r2SCAN+rVV10 predicts that orthorhombic Ag<sub>2</sub>InSbO<sub>6</sub> (No. 74) has a heat of formation of -1.07 eV atom⁻¹.
r2SCAN+U predicts that the 4H-barium manganite(11-22) surface has a specific surface energy of 1.23 J/m^2.
r2SCAN+rVV10 gives Ag4Se (P21/c) a V/N of 18.4 Å³/atom.
DFT (r2SCAN) predicts that SnGe7P16 (Pm) has a theoretical smallest direct gap of 1.15 eV.
r2SCAN+rVV10 predicts that MgSc2Te4 (R-3m) has a V/N of 28.9 Å³/atom.
r2SCAN+rVV10 predicts that triclinic AlNbMoO<sub>7</sub> (No. 1) has a mass density of 5.09 g/cc, a formation energy with respect to competing phases of 39 meV per atom and a cohesive energy (E<sub>coh</sub>) of 6.32 eV atom⁻¹.
DFT (r2SCAN) gives monoclinic Ba<sub>6</sub>MgHf<sub>3</sub>RuOsO<sub>18</sub> (No. 6) a theoretical band gap of 0.30 eV.
DFT (r2SCAN) gives trigonal CaMgMnN<sub>2</sub> (No. 156) a heat of formation of -0.82 eV atom⁻¹.
r2SCAN+U gives trigonal LaMnRhO<sub>4</sub> (No. 143) a heat of formation of -2.27 eV atom⁻¹.
DFT (r2SCAN) gives cubic HfVPt<sub>6</sub> (No. 225) a net spin moment of 0.21 μB per atom.
DFT (r2SCAN) gives TeSO (P-1) a theoretical smallest direct gap of 0.73 eV.
DFT (r2SCAN) predicts that tetragonal Ti<sub>3</sub>Co<sub>2</sub>GeC<sub>3</sub> (No. 123) has a mass density of 6.33 g/cc, a cohesive energy (E<sub>coh</sub>) of 6.20 eV atom⁻¹ and a total DOS at the Fermi energy of 0.35 per eV per atom.
DFT (r2SCAN) gives tetragonal Ca<sub>2</sub>TbCr<sub>3</sub>Te<sub>4</sub> (No. 99) (remark: 4f levels left out) a theoretical band gap of 0.00 eV.
PBEsol+DMFT at 600 K with a fixed double counting, paramagnetic predicts that hexagonal Nb<sub>3</sub>Mn<sub>3</sub>GeSiB (No. 174) (double counting: fixed, bands: pbesol, kelvin: 600) has an energy gap from paramagnetic DMFT of 0.0 eV, a m*/m<sub>DFT</sub> from DMFT of 1.55, a coefficient of the T-linear electronic heat capacity per formula unit in DMFT of 17.7 mJ/(mol K²), a maximum persistent local magnetic moment along one axis in the paramagnetic state (DMFT) of 0.49 Bohr magnetons and a largest single-axis instantaneous local moment from dynamical mean-field theory of 2.05 Bohr magnetons.
DFT (r2SCAN) gives the (10-1) surface of InAl3N4 (Cm) a specific surface energy of 1.94 J/m^2.
r2SCAN+U predicts that rhombohedral AlMoO<sub>3</sub> (No. 148) has a net spin moment of 0.00 μB per atom.
DFT (r2SCAN) predicts that monoclinic BaRh<sub>2</sub>SiS<sub>6</sub> (No. 9) has a net spin moment of 0.00 μB per atom.
DFT (r2SCAN) gives monoclinic boron trioxide (No. 9) a net spin moment of 0.00 μB per atom.
DFT (r2SCAN) predicts that hexagonal CaMg<sub>2</sub>Be<sub>6</sub>Al<sub>3</sub>N<sub>9</sub> (No. 173) has a V/N of 8.8 Å³/atom.
DFT (r2SCAN) gives D019 Fe<sub>3</sub>Sn a bulk modulus of 117 GPa.
DFT (r2SCAN) gives CaCo2AlSi2 (Amm2) an elastic shear modulus of 87 GPa and a Young modulus of 211 GPa.
r2SCAN+rVV10 gives orthorhombic ZrAu<sub>2</sub>AsP (No. 25) a theoretical band gap of 0.00 eV.
r2SCAN+rVV10 predicts that Pb5HfO8 (P21212) has a net spin moment of 0.00 μB per atom.
r2SCAN+U gives orthorhombic MgCo<sub>2</sub>O<sub>3</sub> (No. 65) a mass density of 5.51 g/cc and a formation energy with respect to competing phases of -2 meV per atom.
r2SCAN+rVV10 predicts that ZrO(SeO3) (P21/c) (no spin) has a mass density of 4.27 g/cc and a cohesive energy (E<sub>coh</sub>) of 5.49 eV atom⁻¹.
r2SCAN+rVV10 gives monoclinic InIrS<sub>3</sub> (No. 12) (non-spin-polarized) a mass density of 6.75 g/cc and a cohesive energy (E<sub>coh</sub>) of 4.45 eV atom⁻¹.
DFT (r2SCAN) gives cubic YBe<sub>4</sub>Al (No. 216) a V/N of 13.0 Å³/atom.
DFT (r2SCAN) predicts that trigonal Li<sub>2</sub>Ba<sub>4</sub>Hf<sub>5</sub>Ta<sub>6</sub>O<sub>23</sub> (No. 164) has a heat of formation of -3.12 eV atom⁻¹.
DFT (r2SCAN) gives Bi2O3 (P3121) a net spin moment of 0.00 μB per atom.
DFT (r2SCAN) predicts that the (011) surface of GeO2 (Pnma) has an ionization potential (IP) of 8.77 eV.
r2SCAN+U+rVV10 predicts that monoclinic Cu<sub>3</sub>O<sub>4</sub> (No. 14) has a heat of formation of -0.56 eV atom⁻¹.
r2SCAN+U predicts that rhombohedral chromium(III) oxide (No. 155) has an elastic shear modulus of 121 GPa and a Young modulus of 308 GPa. In experiments on Cr2O3 (R-3c), the shear modulus is 129 GPa and the Young's modulus is 314 GPa (experimental value quoted through Pina et al.).